Calculated properties

Crystal & Symmetry & Functional & Result & experiment \\
\hline
MgMn4Te5 & P4/nmm & r2SCAN & V/N 30 Å3/atom & - \\
BaNiAs2 & No. 51 & HSE06 & calculated direct gap Eg^dir 0.58 eV & - \\
HeCdV2O6 & No. 12 & r2SCAN+rVV10 & magnetization M 0.0 μB per atom & - \\
Ba2SrWO6 & No. 225 & r2SCAN & V/N 16 Å3/atom & - \\
Fe3GeTe2 & P63/mmc & r2SCAN+rVV10 & magnetization M 1.2 μB per atom & saturation moment per atom = 0.7391 μB (2 K, vibrating-sample magnetometry) \\
YLF (YLF) & - & HSE06 & calculated direct gap Eg^dir 10.29 eV; theoretical density 3.97 g cm⁻³; energy relative to competing phases -31 meV/atom & optical gap = 10.7 eV (single crystal, reflection spectra), density = 3.99 g/cm³ (scheelite, 300 K) \\
Cs5Pb3F15 & No. 160 & r2SCAN & V/N 21 Å3/atom & - \\
Y2GeTe4 & No. 166 & r2SCAN+rVV10 & magnetization M 0.0 μB per atom & - \\